Computed values

r2SCAN gives V3Fe3C (Fd-3m) a largest atom-resolved magnetic moment of 2.50 μ_B, a magnetization of 0.67 T, a magnitude of the spin polarisation of the Fermi-level density of states of 6 % and a FM stabilisation energy against the most favourable competing order of 90 meV per magnetic atom. PBEsol gives Ca2Co4Ge3P (P4mm) (remark: the magnetic order is undecided) a largest atom-resolved magnetic moment of 0.20 μ_B, a magnetization of 0.03 T, a magnitude of the spin polarisation of the Fermi-level density of states of 25 % and a FM stabilisation energy against the most favourable competing order of 0.0 meV per magnetic atom. r2SCAN+U predicts that BiCo2O6 (P-31m) has a largest atom-resolved magnetic moment of 0.18 μ_B, a magnetization of 0.13 T, a magnitude of the spin polarisation of the Fermi-level density of states of 100 % and a FM stabilisation energy against the most favourable competing order of 17 meV per magnetic atom. r2SCAN+rVV10 gives CrAg6Cl12 (R-3) (remark: the magnetic order is undecided) a largest atom-resolved magnetic moment of 2.65 μ_B, a magnetization of 0.08 T, a magnitude of the spin polarisation of the Fermi-level density of states of 16 % and a FM stabilisation energy against the most favourable competing order of -6 meV per magnetic atom. HSE06+D3 gives copper monofluorophosphate (P-1) a largest atom-resolved magnetic moment of 0.80 μ_B, a magnetization of 0.00 T and a FM stabilisation energy against the most favourable competing order of -2 meV per magnetic atom. r2SCAN predicts that NiCo3 (Pm-3m) has a largest atom-resolved magnetic moment of 1.99 μ_B, a magnetization of 1.71 T, a magnitude of the spin polarisation of the Fermi-level density of states of 67 % and a FM stabilisation energy against the most favourable competing order of 172 meV per magnetic atom. r2SCAN gives CoV (Pm-3m) a largest atom-resolved magnetic moment of 1.56 μ_B, a magnetization of 0.95 T, a magnitude of the spin polarisation of the Fermi-level density of states of 63 % and a FM stabilisation energy against the most favourable competing order of 77 meV per magnetic atom. r2SCAN+U predicts that HfNiF6 (R-3) has a largest atom-resolved magnetic moment of 1.77 μ_B, a magnetization of 0.00 T and a FM stabilisation energy against the most favourable competing order of -1 meV per magnetic atom. r2SCAN+rVV10 gives Ni13Tb3B2 (P6/mmm) (remark: 4f moments left out; the magnetic order is undecided) a largest atom-resolved magnetic moment of 0.49 μ_B, a magnetization of 0.00 T, a magnitude of the spin polarisation of the Fermi-level density of states of 0.00 % and a FM stabilisation energy against the most favourable competing order of -2 meV per magnetic atom. r2SCAN gives Ba2Ru3O8 (C2/m) a largest atom-resolved magnetic moment of 1.01 μ_B and a magnetization of 0.00 T. r2SCAN predicts that IrFe5Si2 (P-4m2) has a largest atom-resolved magnetic moment of 2.82 μ_B, a magnetization of 1.46 T, a magnitude of the spin polarisation of the Fermi-level density of states of 26 % and a FM stabilisation energy against the most favourable competing order of 89 meV per magnetic atom. HSE06 predicts that honeycomb layered Co2Na3SbO6 (remark: the magnetic order is undecided) has a largest atom-resolved magnetic moment of 2.64 μ_B and a magnetization of 0.00 T. As measured, it has an ordered moment of 1.79 μB (for Co, 1.5 K, neutron powder diffraction). r2SCAN predicts that Ho3S2 (R-3m) (remark: 4f moments left out) has a largest atom-resolved magnetic moment of 0.16 μ_B, a magnetization of 0.10 T and a magnitude of the spin polarisation of the Fermi-level density of states of 28 %. r2SCAN predicts that L21 Co2MnTi has a largest atom-resolved magnetic moment of 3.35 μ_B, a magnetization of 1.17 T, a magnitude of the spin polarisation of the Fermi-level density of states of 84 % and a FM stabilisation energy against the most favourable competing order of 163 meV per magnetic atom. r2SCAN+U predicts that tavorite-type lithium vanadium fluorophosphate (remark: the magnetic order is undecided) has a largest atom-resolved magnetic moment of 1.56 μ_B, a magnetization of 0.27 T and a FM stabilisation energy against the most favourable competing order of 0.0 meV per magnetic atom. r2SCAN predicts that CoTi2 (Fd-3m) has a largest atom-resolved magnetic moment of 0.83 μ_B, a magnetization of 0.00 T, a magnitude of the spin polarisation of the Fermi-level density of states of 0.00 % and a FM stabilisation energy against the most favourable competing order of -14 meV per magnetic atom. r2SCAN gives Co12PrB6 (R-3m) (remark: 4f moments left out) a largest atom-resolved magnetic moment of 1.35 μ_B, a magnetization of 0.59 T, a magnitude of the spin polarisation of the Fermi-level density of states of 27 % and a FM stabilisation energy against the most favourable competing order of 22 meV per magnetic atom. In the lab, Co12PrB6 (R-3m) shows a saturation moment per atom of 0.295 μB (SrNi12B6 type, 77 K). r2SCAN predicts that La2BaO2 (P3m1) has a largest atom-resolved magnetic moment of 0.19 μ_B, a magnetization of 0.00 T, a magnitude of the spin polarisation of the Fermi-level density of states of 0.00 % and a FM stabilisation energy against the most favourable competing order of -10.3 meV per magnetic atom. r2SCAN predicts that NaLa2IrO6 (P21/c) has a largest atom-resolved magnetic moment of 0.82 μ_B, a magnetization of 0.00 T and a FM stabilisation energy against the most favourable competing order of -2 meV per magnetic atom. r2SCAN predicts that Sc2CoCuSn2 (P3m1) has a largest atom-resolved magnetic moment of 1.55 μ_B, a magnetization of 0.00 T, a magnitude of the spin polarisation of the Fermi-level density of states of 0.00 % and a FM stabilisation energy against the most favourable competing order of -80 meV per magnetic atom. r2SCAN predicts that Dy3Pr2Si4 (P21/c) (remark: 4f moments left out; the magnetic order is undecided) has a largest atom-resolved magnetic moment of 0.10 μ_B, a magnetization of 0.05 T, a magnitude of the spin polarisation of the Fermi-level density of states of 22 % and a FM stabilisation energy against the most favourable competing order of 3 meV per magnetic atom. r2SCAN gives ζ-dimanganese nitride a largest atom-resolved magnetic moment of 3.20 μ_B, a magnetization of 0.00 T, a magnitude of the spin polarisation of the Fermi-level density of states of 0.00 % and a FM stabilisation energy against the most favourable competing order of -184 meV per magnetic atom. When it is measured, the ordered moment is 1.6 μB (orthorhombic, for Mn, 120 K). r2SCAN predicts that Co4MnVSi2 (R-3m) has a largest atom-resolved magnetic moment of 3.27 μ_B, a magnetization of 1.05 T, a magnitude of the spin polarisation of the Fermi-level density of states of 100 % and a FM stabilisation energy against the most favourable competing order of 54 meV per magnetic atom. r2SCAN gives FeCo4Al3 (P4/mmm) (remark: the magnetic order is undecided) a largest atom-resolved magnetic moment of 3.04 μ_B, a magnetization of 0.70 T, a magnitude of the spin polarisation of the Fermi-level density of states of 45 % and a FM stabilisation energy against the most favourable competing order of -1 meV per magnetic atom. r2SCAN+U+rVV10 gives Fe2Cs4O5 (C2/c) a largest atom-resolved magnetic moment of 3.60 μ_B, a magnetization of 0.00 T and a FM stabilisation energy against the most favourable competing order of -145 meV per magnetic atom. PBEsol gives Ir3Co (I4/mmm) a largest atom-resolved magnetic moment of 1.02 μ_B, a magnetization of 0.00 T, a magnitude of the spin polarisation of the Fermi-level density of states of 0.00 % and a FM stabilisation energy against the most favourable competing order of -4 meV per magnetic atom. r2SCAN predicts that ScMn2O6 (P42/mnm) has a largest atom-resolved magnetic moment of 2.36 μ_B, a magnetization of 0.13 T and a FM stabilisation energy against the most favourable competing order of -62 meV per magnetic atom. r2SCAN gives HfTi6Sn4 (P-6m2) a largest atom-resolved magnetic moment of 1.04 μ_B, a magnetization of 0.00 T and a magnitude of the spin polarisation of the Fermi-level density of states of 0.00 %. r2SCAN predicts that VNa2O3 (C2/c) (remark: the magnetic order is undecided) has a largest atom-resolved magnetic moment of 0.81 μ_B, a magnetization of 0.18 T and a FM stabilisation energy against the most favourable competing order of 0.0 meV per magnetic atom. r2SCAN gives Fe2Mn3Si3 (P63/mcm) a largest atom-resolved magnetic moment of 3.21 μ_B, a magnetization of 1.55 T, a magnitude of the spin polarisation of the Fermi-level density of states of 22 % and a FM stabilisation energy against the most favourable competing order of 18 meV per magnetic atom. r2SCAN+U gives V2TiO6 (P42/mnm) a largest atom-resolved magnetic moment of 0.83 μ_B, a magnetization of 0.26 T and a FM stabilisation energy against the most favourable competing order of 5 meV per magnetic atom. r2SCAN gives Ni2Gd (Fd-3m) a largest atom-resolved magnetic moment of 7.13 μ_B, a magnetization of 1.80 T, a magnitude of the spin polarisation of the Fermi-level density of states of 19 % and a FM stabilisation energy against the most favourable competing order of 8 meV per magnetic atom. In experiments on it, the saturation magnetisation is 1.696 T (MgCu2 type, 0 K).